Calculated properties

According to DFT-r2SCAN, MoRh6Ga (P4/mmm) has an average volume per atom of 13.9 Å^3/atom.
According to AM05, Al2BP3 (P3m1) (at 1.5 GPa) has an average volume per atom of 17.4 Å^3/atom.
At the DFT-HSE06 level, the vanadium ruthenium cobalt silicide VRuCoSi3 (R3m, No. 160) ((0001) biaxial strain, ε = +2%) shows an average volume per atom of 14.1 Å^3/atom.
According to DFT-HSE06, Hf3TiCN3 (Pm-3m, No. 221) has an average volume per atom of 11.3 Å^3/atom.
At the HSE06+D3(BJ) level, InSb3SeTe5 (Pm, No. 6) shows an average volume per atom of 29.2 Å^3/atom.
According to r2SCAN+rVV10, ScInSb2S6 (R3m, No. 160) has an average volume per atom of 23.2 Å^3/atom.
According to CHGNet 0.3.0 (machine-learned potential), χ-WCo3 ((10-10) biaxial strain, ε = -3%) has an average volume per atom of 11.3 Å^3/atom. In experiments on unstrained WCo3 (P63/mmc), the volume is 11.69 Å³/atom (diffraction).
At the SOGGA level, CuIn2AsSe2 (I-4m2, No. 119) shows an average volume per atom of 25.2 Å^3/atom.
According to r2SCAN+D3(BJ)-ATM, the copper aluminum fluoride CuAlF6 (R-3, No. 148) has an average volume per atom of 10.5 Å^3/atom.
According to r2SCAN+D4, Cu3AsS4 (P-43m, No. 215) has an average volume per atom of 17.9 Å^3/atom. In experiments on Cu3AsS4 (Pmn21), the volume is 18.37 Å³/atom (diffraction).
At the rVV10 level, the zirconium tin platinum selenide Zr2SnPtSe8 (P3m1, No. 156) shows an average volume per atom of 25.2 Å^3/atom.
According to r2SCAN+D3(BJ), the cadmium hafnium oxide Cd6HfO8 (Fm-3m, No. 225) has an average volume per atom of 13.6 Å^3/atom.
According to DFT-r2SCAN, Na2CuBi intermetallic (Cmcm, No. 63) has an average volume per atom of 25.6 Å^3/atom.
At the HISS level, InGa2AlN2As2 (Pm, No. 6) (at 6 gigapascals) shows an average volume per atom of 16.2 Å^3/atom.
At the PET-OMAD-S (machine-learned potential) level, InGaPAs (P3m1, No. 156) ((10-10) biaxial strain, ε = +0.8%) shows an average volume per atom of 24.3 Å^3/atom.
At the DFT (LDA) level, HfFe5 intermetallic (F-43m, No. 216) (at 2.5 gigapascals) shows an average volume per atom of 11.8 Å^3/atom.